Calculated properties

In the lab, InTe (Fm-3m) shows a volume of 29.22 Å³/atom (diffraction).
Q: What does DFT-PBEsol give for tetragonal InTe (I4/mcm)?
A: The cell volume per atom is 31 Å3/atom.

In experiments on CoSn (P6/mmm), the formation enthalpy is -7 kcal/mol (298 K).
Task: estimate the DFT (LDA) result for CoSn (P63/mmc) (remark: doubtful: it includes the strain energy of another functional's geometry).
Answer: E_f -0.1 eV per atom

Q: What does DFT (r2SCAN) give for Sc2Mn3Zn3Cd (Cm)?
A: The crystallographic density D_x is 6.945 g cm⁻³, the mean nearest-neighbour distance is 2.579 angstrom, the lattice parameter along the a axis is 8.457 angstrom, the unit cell dimension b is 4.799 angstrom, the lattice constant c is 7.822 angstrom and the β angle of the conventional unit cell is 122.0 deg.

Task: estimate the r2SCAN+D4 result for ordered In0.4Al0.6P0.6Sb0.4 (R3m) (remark: doubtful: the gap is so narrow that the bands may be crossed or inverted).
Answer: theoretical band-gap energy 0.0 eV